BaBi3 (space group Pm-3m); PW91; cell volume per atom: 35 A^3/atom
rutile O2Ti; SevenNet-l3i5 (machine-learned potential); cell volume per atom: 11 A^3/atom [measured: volume = 10.41 Å³/atom (diffraction)]
M'-YTaO4 (space group P2/c), +1.5% biaxial strain in the (100) plane; DFT (LDA); cell volume per atom: 12 A^3/atom [measured: unstrained YTaO4 (P2/c): volume = 12.21 Å³/atom (diffraction)]
rhombohedral ordered Sn0.3Ge0.6Si0.1 (space group R3m, #160); GFN1-xTB (tight binding); cell volume per atom: 26 A^3/atom
trigonal ordered Cd0.5Zn0.5S (space group P3m1, #156), +4.5% biaxial strain in the (11-20) plane; DFT (LDA); cell volume per atom: 23 A^3/atom
monoclinic ordered TaReS2.5Se1.5 (space group Pm, #6); PBE+D3(BJ); cell volume per atom: 19 A^3/atom
WMoO4 (space group P-421m); DFT-PBEsol; cell volume per atom: 11 A^3/atom
monoclinic CoGeNi3Si3 (space group Pm, #6), +1% biaxial strain in the (010) plane; DFT (LDA); cell volume per atom: 12 A^3/atom